DFT results

compound  space group  system  experiment  method  result
orthorhombic InAl3Sb4  No. 25  -2.25% biaxial strain parallel to (100), zero out-of-plane strain  -  DFT-PBE  lowest optical phonon at the zone centre (negative if imaginary) 41.29 cm⁻¹
monoclinic WMo5N6  No. 12  -  -  DFT-r2SCAN  volume 10.0 Å³ per atom
monoclinic Sc6Se2Te7  No. 12  -  -  r2SCAN+D3(BJ)  density 5.062 g/cm³; mean distance to the nearest neighbour 2.753 Å; lattice constant a 7.051 Å; lattice constant b 12.22 Å; lattice constant c 10.30 Å; β of the conventional cell 102.5 °
trigonal Ge3SSeTe  No. 156  -  -  WC  formation energy -0.21 eV per atom
AlB2-type magnesium diboride  No. 191  [1-100] axis strained by +4.5%, remaining dimensions unchanged  -  PBE+D4  density of states at the Fermi level 0.233 states/eV per atom; mean Fermi velocity 8.456 10⁵ m/s; energy relative to the unstrained cell 24.31 meV/atom; uniaxial stress, positive in tension 17.81 GPa
cubic LiCdPtSn  No. 216  -  -  DFT (LDA)  density of states within about 0.2 eV of the Fermi level 0.253 states/eV per atom; mean Fermi velocity 10.15 10⁵ m/s; shear modulus (Hill average) 34.71 GPa; Young's modulus (Hill average) 94.38 GPa; elastic constant C11 130.2 GPa; elastic constant C12 102.6 GPa
L12 Pt3In  -  -  volume 15.86 Å³/atom (diffraction)  DFT-r2SCAN  volume 16.2 Å³ per atom
orthorhombic CaVOF4  No. 43  -  -  PBE+U  lattice constant a 10.17 Å; lattice constant b 25.56 Å; lattice constant c 6.621 Å
Ta2S5  C2/m  -  -  DFT-PBEsol  formation energy -0.66 eV per atom
rhombohedral Pb2CGe  No. 160  [0001], [1-100] shear strain component = +5.4%  -  PET-OMAD-S (machine-learned potential)  energy relative to the unstrained cell 4.462 meV/atom; shear stress 0.971 GPa
Pt5Pd3Si8  Pm  +2% uniaxial strain along [001]  -  PET-OMAD-S (machine-learned potential)  energy relative to the unstrained cell 2.702 meV/atom; uniaxial stress, positive in tension 2.978 GPa
orthorhombic titanium orthosilicate  No. 65  -  -  DFT-PBE  lowest optical phonon at the zone centre (negative if imaginary) 25.69 cm⁻¹